1. hcp Ar [P63/mmc], at 2 GPa: evGW0@r2SCAN theoretical smallest valence-to-conduction band gap at the same k-point 13.87 eV; vs expt.: Ar (Fm-3m) at ambient pressure: band gap 14.2 eV (exciton series limit in absorption and reflection)